Simulation summary

Task: estimate the GGA-PBEsol result for MnN₂O₂ (#164).
Answer: net magnetic moment 0.60 μB/atom

Q: What does r2SCAN+rVV10 give for AgCuCoSn (Pmmm)?
A: The volume is 14.6 Å³/atom.

Q: What does r2SCAN+D3(BJ) give for C₂₂H₁₄N₂ (#14) (under 3 GPa)?
A: The lattice constant a is 8.858 Å, the lattice constant b is 4.994 Å, the lattice constant c is 14.57 Å, the density is 1.678 g/cm³, the mean distance to the nearest neighbour is 1.154 Å and the shortest distance from C to its first shell of neighbours is 1.075 Å.

Task: estimate the optB88-vdW result for orthorhombic Cu₃Ge (under uniaxial strain of +2% in the [100] direction).
Answer: density of states within about 0.2 eV of the Fermi level 0.261 states/eV per atom

Q: What does SevenNet-0 (machine-learned potential) give for CaCu₂Sn₂ (#63) (remark: without LO-TO splitting)?
A: The highest zone-center phonon frequency is 209 cm-1.

Task: estimate the SevenNet-0 (machine-learned potential) result for Co₂Ru₂NiAg (#38).
Answer: shear modulus (Hill average) 38.66 GPa, Young's modulus (Hill average) 108.6 GPa, Poisson's ratio (Hill average) 0.405, longitudinal speed of sound in a polycrystal 4.913 km/s, transverse speed of sound in a polycrystal 1.965 km/s and elastic Debye temperature 278.7 K

Task: estimate the HSE result for Sb₂InSn (#65).
Answer: density of states within about 0.4 eV of the Fermi level 0.457 states/eV per atom

Q: What does GGA-PBEsol give for Rh₃Ni₅ (#119)?
A: The density is 10.71 g/cm³, the mean distance to the nearest neighbour is 2.516 Å, the lattice constant a is 3.587 Å, the lattice constant c is 14.51 Å and the mean distance from the Ni site to its 12 nearest neighbours is 2.542 Å.

Q: What does PBEsol+DMFT give for CrFe₂Si₃ (#65)?
A: The calculated band gap is 0.00 eV.

Q: What does r²SCAN give for cubic La2O3 (Ia-3)?
A: The lattice constant a is 11.37 Å, the density is 5.896 g/cm³ and the mean distance to the nearest neighbour is 2.418 Å.
As measured, La2O3 (Ia-3) has a = 11.42 Å and a density of 5.898 g/cm³ (cubic).

Task: estimate the Tersoff (force field) result for zinc-blende Si₀.₅Ge₀.₅ (uniaxial ε_[001] = -3.6%, ε_⊥ = 0).
Answer: energy relative to the unstrained cell 12.65 meV/atom and uniaxial stress, positive in tension -5.371 GPa

Q: What does LAK give for AlB2-type VB2 (P6/mmm)?
A: The calculated band gap is 0.00 eV.
As measured, it has a band gap of 0 eV (a metal, no gap).

Task: estimate the r2SCANh result for Ag₃P₁₁ (#8) ((100) biaxial strain, ε = -2%).
Answer: calculated smallest direct gap 1.825 eV and median energy of the optical transitions 4.788 eV

Q: What does PET-OMat-S (machine-learned potential) give for CrGeAl₂ (#139)?
A: The elastic Debye temperature is 419.5 K.

Q: What does N12-SX give for CrBrI2 (Cmcm) (remark: not the ground state)?
A: The largest spin moment on one atom is 2.855 μB.

Q: What does revPBE0 give for BaSr₂S₃ (#12) (remark: doubtful: it includes the strain energy of another functional's geometry)?
A: The energy relative to the Immm order is -2.738 meV/atom.

Q: What does GGA-PBEsol give for Au₄Cu₃ (#71)?
A: The volume is 14.6 Å³/atom.

Q: What does GGA-PBEsol give for MnFe5Ga4 (P4/mmm) (+1.12% shear strain between [100] and [001])?
A: The net magnetic moment is 0.44 μB/atom.

Task: estimate the GGA-PBEsol result for Y3LuS4Te2 (P-1) (P-1 order with 43% unlike pairs) (remark: doubtful).
Answer: mean electron effective mass 0.72 m_e

Q: What does HSE give for BaSP₂O₈ (#12)?
A: The mean distance from the S site to its 6 nearest neighbours is 1.911 Å.

Task: estimate the HSE result for Cu₂HfSe₃ (#12).
Answer: volume 21.1 Å³/atom

Q: What does r²SCAN give for rutile TaO2 (P42/mnm) (+0.75% uniaxial strain along [100])?
A: The lattice constant c is 2.849 Å, the density is 10.01 g/cm³, the mean distance to the nearest neighbour is 2.003 Å, the shortest distance from O to its first shell of neighbours is 2.003 Å, the longest distance from O to its first shell of neighbours is 2.082 Å and the mean transverse strain is -0.307 %.
Experimentally, unstrained TaO2 (tetragonal, P42/mnm) has a = 4.709, c = 3.065 Å and a density of 10 g/cm³ (298 K).

Q: What does r²SCAN give for SbInF6 (R-3) (-1.5% biaxial strain in the (0001) plane) (remark: doubtful)?
A: The mean electron effective mass is 0.60 m_e.

Q: What does GGA-PBEsol give for ZnAc₂O₄ (#139) ((001) biaxial strain, ε = -1%)?
A: The calculated band gap is 0.54 eV.

Q: What does DFT-LDA give for MgBi2O6 (P42/mnm) (remark: doubtful: the k-points may have missed a band edge, or a crossing of bands)?
A: The calculated smallest direct gap is 0.600 eV.
When it is measured, the band gap is 1.66 eV (trirutile, powder, UV-Vis diffuse reflectance).

Task: estimate the r²SCAN result for Ti₃W₂ (#166).
Answer: volume 16.4 Å³/atom

Task: estimate the BEEF-vdW result for Rh₅Co (#164) ((0001) biaxial strain, ε = +0.5%).
Answer: density of states within about 0.2 eV of the Fermi level 1.313 states/eV per atom, spin polarisation near the Fermi level -8.55 % and largest spin moment on one atom 1.746 μB

Task: estimate the GGA-PBEsol result for PuSi (#62).
Answer: longitudinal speed of sound in a polycrystal 3.323 km/s, transverse speed of sound in a polycrystal 1.617 km/s and elastic Debye temperature 196.3 K

Q: What does PET-OMat-S (machine-learned potential) give for RuCu₃Co₅ (#119)?
A: The volume is 13.9 Å³/atom.

Q: What does GGA-PBEsol give for HfTiP (#189)?
A: The elastic constant C33 is 287.6 GPa, the elastic constant C44 is 126.0 GPa, the Poisson's ratio (Hill average) is 0.253, the longitudinal speed of sound in a polycrystal is 5.891 km/s, the transverse speed of sound in a polycrystal is 3.387 km/s and the elastic Debye temperature is 447.4 K.

Q: What does r²SCAN give for MgPb₂Sn₃Te₅Se (#8)?
A: The lattice constant a is 19.64 Å, the lattice constant b is 4.472 Å, the lattice constant c is 9.071 Å, the density is 6.519 g/cm³, the mean distance to the nearest neighbour is 2.978 Å and the β of the conventional cell is 104.8 °.

Q: What does GGA-PBEsol give for WMo11 (Immm) (+3.6% shear strain between [001] and [010])?
A: The density of states within about 0.4 eV of the Fermi level is 0.640 states/eV per atom, the energy relative to the unstrained cell is 7.043 meV/atom and the shear stress is 4.048 GPa.